First-principles data

Crystal & Space group & System & Functional & Remark & Atomic volume [Å³/atom] & lab value \\
\hline
K2CaC2O6 & R-3m & +3% biaxial strain in the (0001) plane & DFT-r2SCAN & - & 14.1 & unstrained K2CaC2O6 (R-3m): volume 13.76 Å³/atom (diffraction) \\
rock-salt TiN & Fm-3m & - & SevenNet-0 (machine-learned potential) & - & 9.6 & volume 9.51 Å³/atom (diffraction) \\
Pb3S2Se & Immm & - & MACE-MPA-0 (machine-learned potential) & - & 28.3 & - \\
Hg3PO4I & P2_13 & - & SevenNet-0+D3(BJ) (machine-learned potential) & - & 17.5 & - \\
M'-type yttrium tantalate & - & -1.5% biaxial strain in the (001) plane & DFT-PBEsol & - & 11.9 & unstrained YTaO4 (P2/c): volume 12.22 Å³/atom (diffraction) \\
TaVO4 & I-4m2 & no spin & DFT-PBEsol & - & 11.0 & - \\
β-diantimony tetroxide & C2/c & - & DFT-PBEsol & - & 12.8 & volume 12.66 Å³/atom (diffraction) \\
AlGa2B3N6 & R3 & at 6 GPa & rev-vdW-DF2 & - & 9.9 & - \\
In2TeS & Ima2 & - & SevenNet-0 (machine-learned potential) & doubtful: it relaxed to a cell whose proportions differ from the given one's by over 8% & 31.5 & - \\
SnGe3TeSe3 & Pm & +1.6% biaxial strain in the (001) plane & DFT (LDA) & - & 24.5 & - \\
GaIn & Aem2 & +2.4% uniaxial strain along [001] & DFT-r2SCAN & - & 24.3 & - \\
ZnPbSeTe & R3m & at 2 GPa & PET-OMAD-S (machine-learned potential) & - & 24.4 & - \\
RuPBr & P-6m2 & at 1.5 GPa & rVV10 & - & 20.5 & - \\
Si2GeSn & Pmm2 & - & DFT-r2SCAN & - & 24.1 & - \\
2H-CuAlO2 & P63/mmc & +1.2% biaxial strain in the (0001) plane & PET-MAD-S 1.6 (machine-learned potential) & - & 10.1 & unstrained CuAlO2 (P63/mmc): volume 9.99 Å³/atom (diffraction) \\
rutile-type zirconium dioxide & - & -1% biaxial strain in the (001) plane & MACE-MPA-0+D3(BJ) (machine-learned potential) & - & 13.0 & unstrained ZrO2 (P21/c): volume 11.70 Å³/atom (diffraction) \\